Simulation summary

| crystal | symmetry | case | functional | calculated smallest direct gap [eV] | experimental value |
|---|---|---|---|---|---|
| GeBi2Te4 | R3m, rhombohedral | sheet, 1-layer slab | DFT-LDA | 0.658 | bulk GeBi2Te4 (alloy, R-3m): band gap 0.18 eV (10 K, photon-energy-dependent ARPES) |